First-principles data

According to DFT (PBEsol), NaAlBiH [P63mc] has a bulk modulus of 25 GPa.

At the DFT (r2SCAN) level, KLi5H4At2 [C222] (remark: doubtful) shows an orientationally averaged effective hole mass (harmonic average) of 2.258 m₀.

According to hybrid DFT (HSE06), rhombohedral Ga₅Al₂As₄Sb₃ [R3m, #160] (under biaxial strain of -1% in the (101̄0) plane) has a theoretical Eg^dir of 0.285 eV, an elastic strain energy of 2.292 meV atom⁻¹ and an average in-plane normal stress (+ tensile, − compressive) of -1.437 GPa.

At the hybrid DFT (HSE06) level, trigonal TaMoSi₂C₄ [P3m1, #156] (at 4 GPa) shows a theoretical bandgap of 0.00 eV.

At the DFT (r2SCAN) level, SrAg5 [F-43m] (at 1 GPa) shows an a-axis lattice constant of 7.904 Å, a theoretical density of 8.433 g/cc, a mean NN distance of 2.944 Å, a minimum first-shell distance around Sr of 3.279 Å, a largest Sr–ligand distance in the first coordination shell of 3.423 Å and a volumetric strain of -1.374 %. When SrAg5 (hexagonal, P6/mmm) at ambient pressure is measured, the density is 8.16 g/cm³.

According to PET-OMat-S (machine-learned potential), AuInSn [P63mc] has a cell volume per atom of 25.5 A^3/atom.

At the DFT (r2SCAN) level, orthorhombic ScBa₂TaO₆ [Amm2, #38] (remark: doubtful: two programs disagree under PBEsol) shows a theoretical Eg^dir of 2.084 eV. Measurements on ScBa2TaO6 (Fm-3m) find a band gap of 4.66 eV (powder, diffuse reflectance).

At the DFT (r2SCAN) level, Nb2ZnC [P63/mmc] (+2% biaxial strain in the (10-10) plane) (remark: without LO-TO splitting) shows a maximum zone-center phonon frequency (no LO-TO splitting) of 658 1/cm.

According to HISS, rhombohedral CdGaSbSe [R3m, #160] has a cell volume per atom of 28.4 A^3/atom.

At the DFT (PBEsol) level, orthorhombic Ni₂Pd₇ [Fmmm, #69] shows a near-EF spin polarization of -42.07 %, an isotropic shear modulus μ (Hill approximation) of 69.27 GPa, an E_Hill of 186.7 GPa, a maximum zone-centre phonon frequency ω_max of the modelled cell of 232.2 1/cm, a Poisson's ratio νH in the Hill approximation of 0.348 and a longitudinal sound speed in the polycrystalline material of 5.066 km s⁻¹.

According to PET-OMat-S (machine-learned potential), fluorite-type iron disilicide (under biaxial strain of +2.4% in the (001) plane) has an elastic strain energy of 7.564 meV atom⁻¹ and an average in-plane normal stress (+ tensile, − compressive) of 4.593 GPa.

At the DFT (r2SCAN) level, SrPdCu2 [R-3m] shows a phonon contribution to the basal-plane electrical resistivity at 300 K of 6.845 uOhm cm, a phonon resistivity ρph parallel to c at T = 300 K of 30.09 uOhm cm, a dimensionless electron–phonon coupling λel-ph of 0.274 and an electron mean free path (EMFP) at 300 K of 13.56 nm.

At the DFT (PBEsol) level, orthorhombic Lu₂PtAl [Amm2, #38] (remark: without LO-TO splitting) shows a maximum zone-center phonon frequency (no LO-TO splitting) of 301 1/cm.

According to DFT (PBEsol), orthorhombic HgZnSTe [I2₁2₁2₁, #24] (remark: doubtful: the gap is so narrow that the bands may be inverted) has an average electron effective mass of 0.03 m₀.

According to r2SCANh, InAl2NAs2 [P3m1] (-1.5% biaxial strain in the (0001) plane, other dimensions held) (remark: doubtful: the k-mesh, or the interpolation on it, may be too coarse) has a theoretical Eg^dir of 0.213 eV.

According to DFT (PBEsol), trigonal Ag₂GaTlO₄ [P3̄m1, #164] has a cell volume per atom of 13.8 A^3/atom.